Calculated properties

Q: What does DFT (r2SCAN) give for a neutral Nb vacancy in Nb3Ir (space group Pm-3n) (32-atom cell)?
A: The N(E) within ~0.4 eV of EF is 0.711 states/eV per atom.

Task: estimate the PBE+D3 result for a sheet of SbBr3 (space group C2/m) (2 layers).
Answer: conduction band minimum below the vacuum level 4.23 eV

Q: What does DFT (r2SCAN) give for 3R-MoSSe?
A: The computed band gap is 0.76 eV.
In the lab, MoSSe (P3m1) shows an optical gap of 1.68 eV (film, 1 layer, photoluminescence).

Task: estimate the DFT-PBE result for a (10-10) slab of hafnium carbide HfC (space group #186) (9.8 Å thick film) (remark: doubtful: the gap is so narrow that the bands may be crossed or inverted).
Answer: computed band gap 0.03 eV

Q: What does DFT-PBEsol give for In substituting for Zn (7-fold site) in SrHfZn4Sb4 (space group P2/m) (12.5% In)?
A: The cell length a is 6.863 Å, the cell length b is 4.935 Å, the unit-cell edge length c is 7.000 Å, the ⟨dNN⟩ (dopant site, 7-fold coordination) is 3.007 Å and the relative variation of the volume per atom is 2.662 %.

Q: What does DFT (LDA) give for As replacing Si in nickel silicide NiSi₂ (space group #71) (1-in-16 doping, with +2% equibiaxial strain parallel to (110)) (remark: doubtful: it includes the strain energy of another functional's geometry)?
A: The energy of substitution is 0.67 eV.

Q: What does DFT-PBEsol give for S phase (MgCuAl₂)?
A: The cell length a is 3.980 Å, the cell length b is 9.228 Å, the unit-cell edge length c is 7.047 Å, the mass density is 3.639 g/cm³, the mean NN distance is 2.520 Å and the shortest interatomic distance d_min is 2.485 Å.
As measured, MgCuAl2 (Cmcm) has a = 4.012, b = 9.265, c = 7.124 Å (diffraction, on the paper's own axes).

Task: estimate the DFT (r2SCAN) result for a neutral vacant Ru site (next to 3 Ir and 9 Ru) in Ru₅Ir intermetallic (space group #155) (24 atoms/cell).
Answer: average outward breathing displacement of the defect's nearest neighbours -0.024 Å and maximum host-atom displacement Δr_max 0.048 Å

Task: estimate the DFT (LDA) result for a two-dimensional structure of lead cadmium bromide PbCdBr₄ (space group #10) (thickness 1 layer).
Answer: computed band gap 2.75 eV

Task: estimate the PBE+D3(BJ) result for 2H-AlP.
Answer: computed minimum vertical band gap 2.496 eV
Experimentally, AlP (cubic, F-43m) has a smallest direct gap of 3.6 eV (4.2 K, at Γ point).

Task: estimate the DFT-PBEsol result for fluorite-type PtAl₂ (space group #225).
Answer: N(E) within ~0.2 eV of EF 0.393 states/eV per atom and ⟨vF⟩ 9.928 10⁵ m/s

Task: estimate the DFT (r2SCAN) result for a (100) slab of cadmium zinc telluride Cd₂ZnTe₃ (space group #44) (4.5 Å thick film).
Answer: conduction band minimum below the vacuum level 3.12 eV